trigonal TiW$_3$S$_4$Se$_4$ in P3m1, no. 156 by HSE06+D3(BJ) → volume 18 Å³ per atom
orthorhombic NbRu$_4$Al$_3$ in Cmmm, no. 65, ε$_{biax}$ = -1.6% in the (100) plane by PBEsol → volume 13 Å³ per atom
triclinic C$_4$H$_5$N$_3$Se$_5$ in P$\bar{1}$, no. 2 by r²SCAN+D3(BJ) → volume 16 Å³ per atom
tetragonal InMnRh$_2$ in P4/mmm, no. 123 by PBEsol → volume 15 Å³ per atom
hexagonal WC, ε$_{biax}$ = -1.5% in the (11$\bar{2}$0) plane by PBEsol → volume 10 Å³ per atom [experiment: unstrained WC (P-6m2): volume 10.32 Å³/atom (diffraction)]
zinc blende SiGe, +1% axial strain in the [001] direction by PBEsol → volume 21 Å³ per atom
Ti2NbSiGe5 in C2 by PET-OMAD-S (machine-learned potential) → volume 15 Å³ per atom
tetragonal UNiSn$_2$ in P4/nmm, no. 129 by PBEsol (remark: not the ground state) → volume 20 Å³ per atom
monoclinic Ca$_2$CoAlO$_6$ in C2/m, no. 12 by PBEsol → volume 10 Å³ per atom
orthorhombic Zr$_2$Ru$_3$PdSi$_2$Ge in Amm2, no. 38 by PET-OMat-S (machine-learned potential) → volume 16 Å³ per atom
C2F6Hg2O6S2 in P-1, at 1.5 GPa by rVV10 → volume 14 Å³ per atom [experiment: C2F6Hg2O6S2 (P-1) at ambient pressure: volume 15.53 Å³/atom (diffraction)]
rhombohedral Mg$_2$SnHg$_2$S$_5$ in R3m, no. 160 by BEEF-vdW → volume 21 Å³ per atom
cubic TaNb$_3$B$_4$ in Pm$\bar{3}$m, no. 221, +0.8% axial strain in the [110] direction by r²SCAN+D3(BJ) → volume 12 Å³ per atom
cubic Cr$_3$Ni in Pm$\bar{3}$n, no. 223, ε$_{biax}$ = +1% in the (001) plane by PBEsol → volume 11 Å³ per atom
orthorhombic Ca$_3$YNP$_2$ in Immm, no. 71 by AM05 → volume 22 Å³ per atom
CoIn8 in P-62m, -1.5% biaxial strain in the (0001) plane by r2SCAN → volume 23 Å³ per atom
rhombohedral Ir$_3$PtAg in R3m, no. 160, at 2.5 GPa by PBEsol → volume 15 Å³ per atom
triclinic C$_{10}$H$_8$BI$_2$N$_2$ in P$\bar{1}$, no. 2 by r²SCAN+D3(BJ) → volume 13 Å³ per atom
trigonal HgS in P3m1, no. 156 by PBEsol → volume 25 Å³ per atom [experiment: HgS (F-43m): volume 25.05 Å³/atom (diffraction)]
HfZrNb2Ga2 in P4/nmm by PET-MAD-S 1.6 (machine-learned potential) → volume 19 Å³ per atom
HfTa4C3N in Cm, -0.5% uniaxial strain along [100] by PBEsol → volume 12 Å³ per atom
orthorhombic Nb$_3$WMo$_3$ in Fmm2, no. 42 by PBEsol → volume 16 Å³ per atom
rhombohedral CdTiBr$_6$ in R$\bar{3}$, no. 148 by r2SCAN → volume 28 Å³ per atom
monoclinic Cu$_3$AsS$_3$Se in Cm, no. 8 by r2SCAN → volume 19 Å³ per atom